Measurements on GeS (Pnma) find a volume of 20.54 Å³/atom (diffraction).
Q: What does MACE-MPA-0 (machine-learned potential) give for GeS (R3m, #160)?
A: The volume per atom is 21.0 Å3/atom.

Q: What does LDA give for Ge replacing In in InSn (Pm-3m, #221) (sublattice concentration 1/16) (remark: doubtful: it includes the strain energy of another functional's geometry)?
A: The substitution energy is 0.19 eV.

Q: What does PBE+D4 give for NiAs-type MgTe(10-10) surface (P63/mmc, #194) (7.2 Å thin film)?
A: The IP is 5.58 eV.

Q: What does rev-vdW-DF2 give for a sheet of Sb2SeTe2 (R3m) (3 layers) (remark: doubtful)?
A: The electron affinity (EA) is 4.40 eV.

Task: estimate the TPSS result for the (100) surface of rutile GeO2 (P42/mnm) (11.0 Å film).
Answer: electron affinity (EA) 6.00 eV

Task: estimate the r2SCAN result for S substituting for Sb (next to 6 Au and 3 Ca) in Ca3Au3PSb2 (P-6) (16.7% S).
Answer: mean density of states in a window of roughly ±0.4 eV centred on E_F 0.139 states/eV per atom

Q: What does PBEsol give for the (11-20) surface of Hf4C3N (R-3m) (6.6 Å film) (remark: doubtful: it includes the strain energy of another functional's geometry)?
A: The γ_surf is 3.68 J m-2.

Q: What does PBE give for Ga5PAs2Sb2 (Imm2, #44)?
A: The cell length a is 4.168 Å, the cell parameter along the b axis is 20.88 Å, the lattice constant c is 5.854 Å, the ρ_calc is 5.039 g/cm³, the mean distance to the closest neighbouring atom is 2.487 Å and the shortest interatomic distance is 2.404 Å.